Simulation summary

r²SCAN predicts that Na2HgO2 (I4/mmm) (remark: doubtful) has a harmonic average of the effective mass of holes over crystal directions of 1.937 m_0.
PW91 gives hexagonal La2O2S ((0001) in-plane biaxial strain of +1.5%) a harmonic average of the effective mass of holes over crystal directions of 1.797 m_0.
vdW-DF2 predicts that alpha-B (R-3m) ((0001) in-plane biaxial strain of -3%) has a harmonic average of the effective mass of holes over crystal directions of 0.268 m_0. In the lab, unstrained B (β-rhombohedral, R-3m) shows a hole mass of 1.8 m_e.
GGA-PBE predicts that zinc-blende AlP (F-43m) (+2% uniaxial strain along [001]) has a harmonic average of the effective mass of holes over crystal directions of 0.344 m_0, an elastic strain energy of 2.252 meV/atom and a stress along the uniaxial loading direction (positive for tension) of 1.781 GPa.
GGA-PBEsol gives trigonal CuScS2 (P3m1) (-0.8% strain applied along the [0001] axis) a harmonic average of the effective mass of holes over crystal directions of 0.396 m_0, an elastic strain energy of 0.513 meV/atom and a stress along the uniaxial loading direction (positive for tension) of -1.058 GPa.
GGA-PBEsol predicts that tetragonal CaC2 (I4/mmm) (pressure: 5 GPa) (remark: doubtful) has a harmonic average of the effective mass of holes over crystal directions of 2.131 m_0.
PBEsol+D3(BJ) predicts that Nowotny–Juza ZnLiP (pressure: 4 GPa) has a harmonic average of the effective mass of holes over crystal directions of 0.226 m_0.
r²SCAN+D3(BJ) predicts that GaAlN2 (P3m1) (+2.4% biaxial strain in the (0001) plane) has a harmonic average of the effective mass of holes over crystal directions of 0.635 m_0.
GGA-PBE gives ZB InP (-2.4% strain applied along the [111] axis) a harmonic average of the effective mass of holes over crystal directions of 0.110 m_0, an elastic strain energy of 4.882 meV/atom and a stress along the uniaxial loading direction (positive for tension) of -2.439 GPa. In experiments on unstrained InP (F-43m), the hole mass is 0.56 m_e (300 K).
GGA-PBEsol predicts that rhombohedral LuRbS2 (R-3m) (at the lattice parameters of KLuS2) has a harmonic average of the effective mass of holes over crystal directions of 0.456 m_0.
GGA-PBEsol gives tetragonal Al2GaN3 (I-4m2) a harmonic average of the effective mass of holes over crystal directions of 0.570 m_0.
LDA gives tetragonal Al2GaBN4 (I-42m) ((100) in-plane biaxial strain of +1.6%) a harmonic average of the effective mass of holes over crystal directions of 0.603 m_0.
r²SCAN predicts that antifluorite Na2Te has a harmonic average of the effective mass of holes over crystal directions of 0.734 m_0.
GGA-PBEsol predicts that wurtzite ZnS (P63mc) has a harmonic average of the effective mass of holes over crystal directions of 0.438 m_0, a Voigt–Reuss–Hill shear modulus of 33.78 GPa, an aggregate Young's modulus Y (VRH) of 88.65 GPa, a c11 of 126.4 GPa and a c12 of 59.89 GPa. In experiments on ZnS (P63mc), the hole mass is 1.4 m_e (along c, top), the shear modulus is 33.3 GPa (single crystal), the Young's modulus is 87.3 GPa (single crystal), the C11 is 131.2 GPa and the C12 is 60 GPa (wurtzite (2H), single crystal, 298 K).
r²SCAN gives rhombohedral KO3Br (R3m) ((0001) in-plane biaxial strain of +1.2%) (remark: doubtful) a harmonic average of the effective mass of holes over crystal directions of 1.871 m_0.
LDA predicts that spinel Al2CdS4 has a harmonic average of the effective mass of holes over crystal directions of 0.665 m_0.